DFT results

We ran OFR2 on As<sub>2</sub>B<sub>3</sub>Sb (I-4m2) (+1% biaxial strain in the (001) plane) and found that its volume is 15.4 Å³/atom.

We ran r2SCAN on CuAu-ordered AlGaN<sub>2</sub> (at 12 GPa) and found that its volume is 10.3 Å³/atom.

In the lab, Ge0.75Sn0.25S (Pnma) shows a band gap of 1.4 eV (nanostructure, diffuse reflectance). When Ge<sub>3</sub>S<sub>4</sub>Sn (Pm) (+1.2% biaxial strain in the (001) plane) is calculated with mBEEF, the calculated band gap is 1.45 eV.

We ran PBEsol on MgCu2GeTe4 (I-42m) (at 8 GPa) and found that its volume is 24.8 Å³/atom.

When Hf3Si5C8 (P3m1) (on the lattice of Ti3Si5C8) is calculated with HSE06, the calculated band gap is 1.21 eV.

We ran LDA on Cl<sub>3</sub>CsRb<sub>2</sub> (P-3m1) and found that its elastic constant C33 is 27.21 GPa, its elastic constant C44 is 16.99 GPa, its Poisson's ratio (Hill average) is 0.314, its longitudinal speed of sound in a polycrystal is 3.182 km/s, its transverse speed of sound in a polycrystal is 1.658 km/s and its elastic Debye temperature is 170.1 K.

When CsCuK<sub>4</sub>O<sub>2</sub>Se (P4/mmm) (+1.5% uniaxial strain along [001], other dimensions held) is calculated with HISS, the calculated band gap is 3.06 eV.

When TiFeNiAl (F-43m) is calculated with EAM (force field), the volume is 13.9 Å³/atom.

When CaSnZn (P4/nmm) is calculated with HSEsol, the calculated band gap is 0.00 eV.

We ran HSE06 on Ba<sub>4</sub>Po<sub>3</sub>Te (Pm-3m) and found that its hole mass (harmonic mean over directions) is 0.334 m_e, its shear modulus (Hill average) is 16.24 GPa, its Young's modulus (Hill average) is 40.78 GPa, its highest zone-centre vibration of the computed cell is 90.30 cm⁻¹, its energy of mixing from BaPo and BaTe in the Fm-3m structure is 2.948 meV/atom and its Poisson's ratio (Hill average) is 0.256.

We ran r2SCAN on Ag<sub>3</sub>Br<sub>6</sub>Lu (R3) (remark: doubtful) and found that its hole mass (harmonic mean over directions) is 1.942 m_e.

We ran r2SCAN on C<sub>2</sub>O<sub>4</sub>RbS<sub>2</sub>Sc (P-1) and found that its density is 2.562 g/cm³, its mean distance to the nearest neighbour is 1.618 Å, its lattice constant a is 5.014 Å, its lattice constant b is 5.423 Å, its lattice constant c is 7.858 Å and its mean distance from O to its nearest neighbour is 1.268 Å.

Experiment gives AuBa (Pnma) a volume of 32.83 Å³/atom (diffraction). We ran TM on AuBa (P6<sub>3</sub>/mmc) and found that its volume is 33.9 Å³/atom.

In experiments on CdIn2Te4 (I-4) at ambient pressure, the volume is 34.10 Å³/atom (diffraction). We ran vdW-DF3-opt2 on defect chalcopyrite cadmium indium telluride (at 3 GPa) and found that its volume is 32.3 Å³/atom.

Measurements on unstrained BaF2 (Fm-3m) find a refractive index of 1.46 (infrared window material). When cubic barium fluoride (-1.6% biaxial strain in the (110) plane) is calculated with G0W0+BSE, the binding energy of the lowest direct exciton is 1.239 eV, the energy of the lowest bright exciton is 8.716 eV and the refractive index at 589 nm with excitons is 1.584.

We ran PBEsol on Cs2TlInTe2 (Pm) (1 + 1 superlattice) and found that its energy of formation is -0.60 eV/atom.

In the lab, CsNO3 (hexagonal, P31) shows a refractive index of 1.55. We ran r2SCAN on CsNO<sub>3</sub> (cesium nitrate) (Pmmn) and found that its mean electronic relative permittivity is 2.404 and its long-wavelength refractive index (mean over directions) is 1.550.

When BiNaSe<sub>2</sub> (R-3m) is calculated with PBEsol, the volume is 26.4 Å³/atom.

We ran r2SCAN on Ac2NOBr (P3m1) and found that its mean electronic relative permittivity is 4.668 and its long-wavelength refractive index (mean over directions) is 2.160.

When S<sub>2</sub>Te<sub>2</sub>TiW (P-6m2) is calculated with optPBE-vdW, the volume is 23.2 Å³/atom.

We ran PBEsol on KLaSeTe (R3m) and found that its energy of formation is -1.61 eV/atom.

We ran rev-vdW-DF2 on As<sub>4</sub>PdSr<sub>3</sub> (Immm) (+2.4% biaxial strain in the (001) plane) and found that its density of states within about 0.2 eV of the Fermi level is 0.290 states/eV per atom, its energy relative to the unstrained cell is 7.789 meV/atom and its mean in-plane stress, positive in tension is 1.927 GPa.

When C<sub>2</sub>Nb<sub>3</sub>P<sub>2</sub>Ti (P3m1) is calculated with PET-MAD-S 1.6 (machine-learned potential), the lowest optical phonon at the zone centre (negative if imaginary) is 118.1 cm⁻¹.

When AlAsGaN (P222<sub>1</sub>) is calculated with r2SCAN, the longest distance from Ga to its first shell of neighbours is 2.098 Å.

When tetragonal Cu2InBSe4 (#82) is calculated with LDA, the mean electron mass is 0.08 m_e.

We ran mBEEF on CuGa<sub>2</sub>LiO<sub>4</sub> (P-6m2) and found that its mean electron mass is 0.39 m_e.

We ran HSE06+BSE on Ba<sub>2</sub>F<sub>6</sub>Mg (I4/mmm) and found that its binding energy of the lowest direct exciton is 1.208 eV and its refractive index at 589 nm with excitons is 1.611.

We ran r2SCAN+rVV10 on Be<sub>3</sub>Se<sub>5</sub>Zn<sub>2</sub> (R3m) and found that its hole mass (harmonic mean over directions) is 0.429 m_e.

When Se<sub>2</sub>Sr (C2/c) is calculated with PBEsol, the lowest optical phonon at the zone centre (negative if imaginary) is 56.62 cm⁻¹, the mean lattice thermal conductivity at 300 K is 1.605 W/(m K) and the mean lattice thermal conductivity at 300 K with a single isotope of each element is 1.615 W/(m K).

When F<sub>8</sub>MgSb<sub>2</sub> (C2/m) is calculated with rVV10, the bulk modulus is 50 GPa.

When CaMg<sub>2</sub>NP (P4/mmm) is calculated with r2SCAN+D3(BJ), the volume is 16.3 Å³/atom.

We ran r2SCAN on CaPd<sub>3</sub>Si<sub>6</sub>Sr<sub>2</sub> (C2/m) and found that its energy of formation is -0.62 eV/atom.